DFT results

crystal	symmetry	case	experimental value	functional	result
SnO	P2₁2₁2₁	-	SnO (P4/nmm): band gap = 0.7 eV (indirect, optical absorption)	DFT (r2SCAN)	calculated band gap 0.9 eV
Na₂FeO₄	Cmcm	-	-	r2SCAN+U	volume 13 Å³/atom
Be₂B₂O₅	Imm2	temperature: 300	-	DFT (r2SCAN)	lattice thermal conductivity in its best direction at 300 K by the Boltzmann equation in r2SCAN 141.72 W/(m K); mean lattice thermal conductivity with one isotope of each element at 300 K by the Boltzmann equation in r2SCAN 81.52 W/(m K); share of the heat-carrying phonons' scattering that is by four-phonon collisions at 300 K by the Boltzmann equation in r2SCAN 3.0 %; free path beyond which half of the heat is carried at 300 K by the Boltzmann equation in r2SCAN 70.5 nm; lattice thermal conductivity along a at 300 K by the Boltzmann equation in r2SCAN 141.72 W/(m K); lattice thermal conductivity along b at 300 K by the Boltzmann equation in r2SCAN 45.83 W/(m K)
CsBaSb	P4/nmm	-	-	DFT (r2SCAN)	volume 53 Å³/atom
Ge₃Te₂Cl₆	P3̄	-	-	DFT (PBEsol)	energy of formation -0.6 eV/atom
MoMn₃B₄	Cmc2₁	-	-	DFT (r2SCAN)	density 6.96 g/cm³; cohesive energy 5.44 eV/atom; states at Fermi level 0.35 per eV per atom
ErGa6	P4/nbm	(201) surface	-	DFT (r2SCAN)	surface energy 0.8 J/m2
CuRhSe₂S₂	P2₁/c	-	-	DFT (r2SCAN)	energy of formation -0.3 eV/atom
Sc3GeB	P4/mbm	-	-	DFT (r2SCAN)	volume 19 Å³/atom
Nd₃ScBi₅	P6₃/mcm	-	-	r2SCAN+rVV10	bulk modulus 62 GPa
Ti₂TaSb	Ama2	-	-	r2SCAN+rVV10	energy of formation -0.3 eV/atom
MgNiO₂	P4/mmm	-	-	r2SCAN+U	largest atomic moment 1.65 μB; magnetisation 0.00 T; lead of parallel spins over the best other order -129 meV per magnetic atom
Ge₄MoO₁₁	P1̄	-	-	DFT (PBEsol)	shear modulus 110 GPa; Young's modulus 274 GPa
V₂MoSi	P4₂/mmc	-	-	DFT (r2SCAN)	volume 13 Å³/atom
Sr₄PbO₅	C2/m	-	-	DFT (r2SCAN)	shear modulus 55 GPa; Young's modulus 139 GPa
L12 Fe₃Al	Pm3̄m	-	-	DFT (PBEsol)	phonon-limited resistivity at 300 K along the best direction 19.47 μΩ cm; mean spin polarisation of a current that phonons alone scatter 47 %; size of the mean spin polarisation of a current that phonons alone scatter 47 %; largest spin polarisation along any direction of a current that phonons alone scatter 47 %
LaMoO₃	R3̄	-	-	r2SCAN+U	net moment 0.0 μB/atom
SnF₃	P6/mmm	-	-	r2SCAN+rVV10	energy of formation -2.4 eV/atom
SmAl₂C₂	Pnma	-	-	r2SCAN, from the optical spectrum	plasma energy of the free electrons 3.16 eV
InAlP2	Pmn21	-	In0.5Al0.5P (zincblende random alloy, F-43m): smallest direct gap = 2.6 eV (film, low-temperature optical absorption)	TASK	calculated band gap 2.3 eV
BaSr₇Ac₈Ga₈Ti₈O₄₈	F4̄3m	-	-	PBE0	calculated band gap with spin-orbit coupling 5.61 eV; density 7.37 g/cm³; energy above competing phases 10 meV/atom
DyCo₂B₂	I4/mmm	-	-	DFT (r2SCAN)	volume 12 Å³/atom
ScFeCo₂	Fm3̄m	-	-	DFT (r2SCAN)	net moment 1.3 μB/atom
Mn₂BiTe	P4/nmm	double counting: fixed, bands: r2scan, kelvin: 600, wavelength: 5000	-	r2SCAN+DMFT at 600 K with no U on the anions and a fixed double counting	paramagnet's gap in DMFT's optics 0.0 eV; reflectance at 5000 nm by DMFT 70 %; absorption coefficient at 5000 nm by DMFT 14.5 per μm; weight of the conductivity under 0.5 eV by DMFT, as a share of the bands' 73 %; solar absorptance of a flat surface by DMFT 55 %; daylight transmittance of a metal's 10 nm film by DMFT 41 %